Simulation summary

According to LAK, Heusler TaCo2Al has a density of states within about 0.4 eV of the Fermi energy of 0.209 states/eV per atom, a near-EF spin polarization of 94.78 % and a maximum local spin moment of 1.263 μ_B. When it is measured, the ordered moment is 0.75 μB (for Co). At the DFT-HSE06 level, a neutral La vacancy (next to 7 Ga and 4 La) in La3Ga3Al (space group P-1) (28-atom cell) shows a density of states within about 0.4 eV of the Fermi energy of 0.546 states/eV per atom. According to DFT-r2SCAN, a Cd_{Al} center (next to 6 Al and 6 V) in V2Al3 (space group P4/m, #83) (substitution level 1/18) has a density of states within about 0.4 eV of the Fermi energy of 0.631 states/eV per atom. According to DFT-r2SCAN, Ag9Cu9Al16In2 (space group Cm, #8) (middle dopant pair) has a density of states within about 0.4 eV of the Fermi energy of 0.283 states/eV per atom and an energy change ΔE on forming the pair from isolated defects of -0.138 eV. According to DFT (LDA), Cd substituting for Ir in IrO2 (space group P42/mnm) (1 in 8) has a density of states within about 0.4 eV of the Fermi energy of 0.531 states/eV per atom. At the rev-vdW-DF2 level, an I_{Te} center (site 4 of 5) in HfSeTe (space group Cm, #8) (substitution level 1/10) shows a density of states within about 0.4 eV of the Fermi energy of 0.274 states/eV per atom. At the DFT-HSE06 level, Ag substituting for Fe in tetragonal Fe2B (space group I4/mcm) (1 in 16) shows a density of states within about 0.4 eV of the Fermi energy of 0.282 states/eV per atom, a near-EF spin polarization of -10.37 %, a total magnetization of the cell of 38.9 μ_B and a maximum local spin moment of 2.969 μ_B. At the DFT-PBEsol level, As substituting for Sn in K2TiSnO6 (space group P4mm) (1 in 4) shows a density of states within about 0.4 eV of the Fermi energy of 0.633 states/eV per atom, a near-EF spin polarization of -28.05 %, a total magnetization of the cell of 3.901 μ_B and a maximum local spin moment of 0.324 μ_B. At the DFT-PBEsol level, a neutral C_{i} center in Ti2ZnAl (space group P4/mmm, #123) (32 atoms/cell) (remark: doubtful: the average over energy may be far from the value at the Fermi level itself, and can even change the other way) shows a density of states within about 0.4 eV of the Fermi energy of 0.850 states/eV per atom. According to optB88-vdW, Ge substituting for Cu in CaCuO2 (space group P4/mmm) (1 in 8) has a density of states within about 0.4 eV of the Fermi energy of 0.130 states/eV per atom. According to DFT-r2SCAN, Mg3LaY2Ag3 (space group Amm2, #38) has a density of states within about 0.4 eV of the Fermi energy of 0.795 states/eV per atom and an energy of mixing ΔE_mix (reference states: MgLaAg and MgYAg, both in space group P-62m) of 6.514 meV/atom. At the DFT-r2SCAN level, a Zn_{Ga} center in Zr6AuGa (space group Pm-3, #200) (substitution level 1/4) shows a density of states within about 0.4 eV of the Fermi energy of 0.876 states/eV per atom. According to r²SCAN+rVV10, Ta2V4FeIr (space group Pm, #6) has a density of states within about 0.4 eV of the Fermi energy of 0.703 states/eV per atom and an energy of mixing ΔE_mix (reference states: V6FeIr and Ta6FeIr, both in space group Pm-3) of 43.29 meV/atom. According to DFT-r2SCAN, Nb5Ru6Pt (space group Immm, #71) has a density of states within about 0.4 eV of the Fermi energy of 0.675 states/eV per atom. According to vdW-DF-C09, Ta2Ru5Al3 (space group P-1, #2) has a density of states within about 0.4 eV of the Fermi energy of 0.400 states/eV per atom. At the r²SCAN+D3(BJ)-ATM level, a P_{O} center in Ru4Cu3O12 (space group Im-3, #204) (substitution level 1/24) shows a density of states within about 0.4 eV of the Fermi energy of 0.625 states/eV per atom. According to optB86b-vdW, a Pt_{Hf} center in δ-hafnium mononitride (substitution level 1/16) has a density of states within about 0.4 eV of the Fermi energy of 0.295 states/eV per atom. According to DFT-HSE06, a neutral V_{Cu} center (16-fold site) in ScCu5 (space group F-43m, #216) (48 atoms/cell) (remark: doubtful: a label or description may not fit the structure that was computed) has a density of states within about 0.4 eV of the Fermi energy of 0.408 states/eV per atom. According to BLYP, a neutral V_{Ru} center (next to 4 Nb and 4 Ti) in Ti3TaNb2Ru6 (space group P-3m1, #164) (36 atoms/cell) has a density of states within about 0.4 eV of the Fermi energy of 0.971 states/eV per atom. At the DFT-r2SCAN level, VPt14Ni (space group P4/mmm, #123) (remark: doubtful) shows a density of states within about 0.4 eV of the Fermi energy of 1.162 states/eV per atom. According to GAM, BaZn2Sb2 (space group P-3m1, #164) has a density of states within about 0.4 eV of the Fermi energy of 0.074 states/eV per atom. According to rev-vdW-DF2, ordered TaTe1.25S0.75 (space group Pm, #6) has a density of states within about 0.4 eV of the Fermi energy of 0.581 states/eV per atom. At the HISS level, Ba2Ag4InSn3 (space group C222) shows a density of states within about 0.4 eV of the Fermi energy of 0.425 states/eV per atom. At the DFT-r2SCAN level, a B_{Te} center in NiAs-type scandium monotelluride (space group P6_3/mmc, #194) (5.56% B-doped) shows a density of states within about 0.4 eV of the Fermi energy of 0.682 states/eV per atom. According to DFT-PBEsol, a neutral V_{Sr} center (4-fold site) in Sr5Pd2Ag (space group Fmmm, #69) (32 atoms/cell) (remark: doubtful: it relaxed to a cell whose proportions differ from the given one's by over 8%) has a density of states within about 0.4 eV of the Fermi energy of 0.610 states/eV per atom. At the OFR2 level, Rh substituting for Mo (site 1 of 2) in MoN (space group P63/mmc) (1 in 16) shows a density of states within about 0.4 eV of the Fermi energy of 0.428 states/eV per atom. According to DFT-r2SCAN, Ru substituting for Ti in rock-salt TiC (space group Fm-3m) (1 in 16) has a density of states within about 0.4 eV of the Fermi energy of 0.288 states/eV per atom. According to DFT-HSE06, Zr2Pt2Te3Se5 (space group Pm) has a density of states within about 0.4 eV of the Fermi energy of 0.104 states/eV per atom. At the DFT-PBEsol level, Hg4Pd5 (space group I4/mmm, #139) shows a density of states within about 0.4 eV of the Fermi energy of 0.463 states/eV per atom. At the DFT-PBEsol level, a Zr_{Ti} center in TiNb2C2 (space group C2/c, #15) (substitution level 1/6) shows a density of states within about 0.4 eV of the Fermi energy of 0.504 states/eV per atom. According to DFT (LDA), MnFe6Ga6 (space group Immm, #71) has a density of states within about 0.4 eV of the Fermi energy of 0.538 states/eV per atom, a near-EF spin polarization of -33.54 % and a maximum local spin moment of 3.730 μ_B. At the DFT-r2SCAN level, In4N2AsSb (space group Pmm2, #25) shows a density of states within about 0.4 eV of the Fermi energy of 0.187 states/eV per atom.